| Crystal | Space group | experimental value | Method | Remark | low-frequency dielectric constant |
|---|---|---|---|---|---|
| ScInN$_2$ | Pmmn | - | DFT (PBE) | - | 48.1 |
| Zn6SeSTe4 | C222 | - | DFT (PBE) | doubtful | 11.9 |
| RbO$_3$Br | R3m | - | DFT (r2SCAN) | - | 5.9 |
| SnGe$_3$O$_8$ | C2 | - | DFT (PBEsol) | - | 6.2 |
| vacancy-ordered double perovskite Rb$_2$PdCl$_6$ | - | - | DFT (PBEsol) | doubtful | 6.7 |
| MgZn$_2$O$_3$ | P3m1 | - | DFT (PBEsol) | doubtful | 8.5 |
| CsO$_3$Cl | R3m | - | DFT (PBE) | - | 6.4 |
| InVC$_2$ | P6$_3$mc | - | DFT (PBEsol) | - | 27.8 |
| rock-salt LiBr | Fm-3m | static permittivity 13.25 | DFT (r2SCAN) | - | 14.5 |
| CsKAgGaF$_6$ | F$\bar{4}$3m | - | DFT (PBE) | - | 18.2 |
| GaAlN$_2$ | R$\bar{3}$m | - | DFT (PBE) | - | 34.7 |
| vacancy-ordered double perovskite Cs2SnCl6 | Fm-3m | - | DFT (PBEsol) | - | 6.1 |
| SnSiO$_4$ | C222$_1$ | - | DFT (PBEsol) | - | 5.5 |
| Ga2AlBP4 | Cm | - | DFT (PBEsol) | doubtful | 12.0 |
| CsRbCu$_2$O$_4$ | Amm2 | - | DFT (PBEsol) | doubtful | 7.1 |
| InGaAlP$_3$ | Imm2 | - | DFT (PBE) | - | 12.7 |
| Ge$_2$N$_2$O | Imm2 | - | DFT (PBE) | - | 7.9 |
| MgAs$_2$O$_6$ | C2/m | - | DFT (PBEsol) | - | 16.0 |
| MgZnF4 | I41md | - | DFT (PBEsol) | - | 6.5 |
| geikielite (MgTiO$_3$) | - | static permittivity 18.2 (microwave dielectric measurement) | DFT (PBEsol) | - | 18.8 |
| Al$_2$In$_2$P$_2$AsSb | Pmm2 | - | DFT (PBEsol) | doubtful | 14.0 |
| TiO$_2$-II | - | TiO2 (phase not stated): static permittivity 90 (ceramic, 293 K) | DFT (PBEsol) | - | 65.8 |
| SbAsTa2O8 | P1 | - | DFT (PBEsol) | - | 22.8 |
| Na$_3$Li$_3$CdBr$_8$ | C2/m | - | DFT (PBEsol) | - | 19.3 |